Computed values

When SrMgO4 (strontium magnesium oxide) [C2] is calculated with HLE17, the theoretical band gap Eg is 3.80 eV.
In experiments on MgO (Fm-3m), the band gap is 7.8 eV (direct). We ran GW (G0W0@HSE06) on MgO [Fm-3m] and found that its theoretical band gap Eg is 7.99 eV.
When Nb2TaSiGe5 [C2] (+2.4% biaxial strain in the (001) plane, other dimensions held) is calculated with HSE03+SOC, the theoretical band gap Eg is 0.00 eV.
When unstrained CuAlSe2 (I-42d) is measured, the band gap is 2.74 eV (single crystal, 77 K, photoreflectance A exciton). When chalcopyrite CuAlSe2 [I-42d] (+1% uniaxial strain along [001], other dimensions held) is calculated with r2SCAN0, the theoretical band gap Eg is 3.22 eV.
When In2GaPSb2 [I-4m2] is calculated with revTPSS, the theoretical band gap Eg is 0.00 eV.
When ZnInSiN3 [Cc] (on the lattice of ZnInGeN3) is calculated with HSE06, the theoretical band gap Eg is 2.48 eV.
We ran rSCAN on LaO2 (lanthanum oxide) [Fm-3m] and found that its theoretical band gap Eg is 0.00 eV.
When Ba2LaNbO6 (barium lanthanum niobium oxide) [C2/m] is calculated with HSE12, the theoretical band gap Eg is 5.08 eV.
When the Rh-Co compound RhCo5 [P-62m] is calculated with r²SCAN, the theoretical band gap Eg is 0.00 eV.
When In3Al2P3Sb2 [Imm2] (+0.5% uniaxial strain along [100]) is calculated with evGW0@r2SCAN, the theoretical band gap Eg is 1.21 eV.
When LaPd2Zn2 [I4/mmm] is calculated with HSE06, the theoretical band gap Eg is 0.00 eV.
When MgBe2S3 [Cc] is calculated with HSE06, the theoretical band gap Eg is 4.11 eV.
We ran r²SCAN on the Mg-Pt-Ga compound Mg2Pt2Ga [Immm] and found that its theoretical band gap Eg is 0.00 eV.
When the Ni-Au-In compound NiAu5In4 [C2/m] is calculated with HSE06, the theoretical band gap Eg is 0.00 eV.
When NbPt5Pd2 [I4/mmm] (on the lattice of NbPt5Cu2) is calculated with LDA, the theoretical band gap Eg is 0.00 eV.
When the Ir-Co-Pt-Al compound Ir2Co3PtAl2 [Pmmm] (-0.5% biaxial strain in the (001) plane) is calculated with r²SCAN, the theoretical band gap Eg is 0.00 eV.